Simulation summary

C6H4N2Se (P21/c); DD-RSH-CAM; calculated band gap 5.89 eV
monoclinic In3PAsSb (Pm), +2% equibiaxial strain in (001); DFT-r2SCAN; unit-cell parameter a 7.747 angstrom; unit-cell parameter b 4.459 angstrom; c-axis lattice parameter 10.60 angstrom; ρ_calc 5.189 g/cm³; average nearest-neighbour interatomic distance 2.650 angstrom; shortest center-to-vertex distance in the As coordination polyhedron 2.632 angstrom
rhombohedral InGa3BAs5 (R3m), 8 GPa; rVV10; calculated band gap 0.00 eV
FeCu2Zn (P4/mmm); DFT-r2SCAN (remark: doubtful: the run may have ended in a false, metastable or unconverged electronic or spin state); near-Fermi-level density of states (DOS, window half-width ≈ 0.4 eV) 0.841 states/eV per atom; largest atomic spin magnetic moment 2.709 Bohr magnetons
tetragonal ordered ZrTa1.5Nb0.5N (P4mm); DFT-r2SCAN; near-Fermi-level density of states (DOS, window half-width ≈ 0.2 eV) 0.613 states/eV per atom
Sc4SbTe3S (Cm); DFT-r2SCAN; unit-cell parameter a 13.50 angstrom; unit-cell parameter b 4.004 angstrom; c-axis lattice parameter 9.940 angstrom; ρ_calc 5.058 g/cm³; average nearest-neighbour interatomic distance 2.786 angstrom; ∠(a, c) of the conventional cell 118.9 °
tetragonal SrIn2S4 (I422); DFT-r2SCAN; mean atomic volume 26.3 Å³/atom [experiment: SrIn2S4 (Fddd): volume 25.66 Å³/atom (diffraction)]
tetragonal ZnSeO4 (I4_1/a); rev-vdW-DF2; calculated band gap 2.02 eV
rhombohedral Ti2V2C3 (R3m), -1% equibiaxial strain in (0001); PET-OMat-S (machine-learned potential); mean atomic volume 10.5 Å³/atom
tetragonal Ir2PtNi (P4/mmm); DFT-PBEsol; E_form 0.08 eV per atom
triclinic C6H8I4Hg2N2 (P-1), 8 GPa; rVV10; mean atomic volume 13.5 Å³/atom
cubic Be4FeGe (F-43m); DFT-PBEsol; mean atomic volume 8.8 Å³/atom
tetragonal Be4MgTe5 (I-4m2); DFT-r2SCAN (remark: doubtful: two programs disagree under PBEsol); c-axis lattice parameter 29.60 angstrom
trigonal Nb4W2Ta3 (P-3m1); PET-OMat-S (machine-learned potential); VRH shear modulus G 29.21 GPa; Hill-averaged Young's modulus 83.50 GPa; elastic stiffness constant C11 230.4 GPa; elastic stiffness constant C12 173.4 GPa; elastic stiffness constant C13 180.4 GPa; elastic stiffness constant C33 239.7 GPa
rock-salt VC (Fm-3m); DFT-r2SCAN; near-Fermi-level density of states (DOS, window half-width ≈ 0.2 eV) 0.543 states/eV per atom; Fermi-surface average of v_F 4.874 10⁵ m/s
wurtzite MgSe (P6_3mc), uniaxial strain ∥ [1-100]: -1.5%; DFT-PBEsol; unit-cell parameter a 4.180 angstrom; c-axis lattice parameter 6.809 angstrom; ρ_calc 3.294 g/cm³; average nearest-neighbour interatomic distance 2.561 angstrom; shortest center-to-vertex distance in the Se coordination polyhedron 2.561 angstrom; longest center-to-vertex distance in the Se coordination polyhedron 2.574 angstrom [experiment: unstrained MgSe (hexagonal, P63mc): a = 4.145, c = 6.723 Å; unstrained MgSe (rock salt, Fm-3m): density 4.21 g/cm³]
cubic Ru7Co (Fm-3m); LDA (VWN); calculated band gap 0.00 eV
SmCsSe2 (R-3m); HISS; near-Fermi-level density of states (DOS, window half-width ≈ 0.2 eV) 0.621 states/eV per atom; spin polarization near E_F 99.90 %; largest atomic spin magnetic moment 5.438 Bohr magnetons
monoclinic Nb2Se (C2/m); DFT-r2SCAN (remark: doubtful: it includes the strain energy of another functional's geometry); E_form -0.61 eV per atom
orthorhombic LaGaAsBi (C222_1), 1 GPa; DFT-r2SCAN; calculated band gap 0.00 eV
tetragonal PbZnTe2 (P4/mmm); DFT-r2SCAN; mean atomic volume 29.6 Å³/atom
LaMn7O12 (Im-3), at 4 GPa; DFT-r2SCAN; net spin moment 1.40 Bohr magnetons per atom [experiment: LaMn7O12 (C2/m): net moment 0.2 μB/atom (a remanent moment, at a low temperature, by magnetisation measurements, on a polycrystal)]
trigonal Ta3Zr2CN4 (P3m1); DFT-PBEsol; near-Fermi-level density of states (DOS, window half-width ≈ 0.2 eV) 0.514 states/eV per atom
cubic ordered CsCd0.5Zn0.5F3 (Fm-3m); DFT-r2SCAN; mean atomic volume 16.4 Å³/atom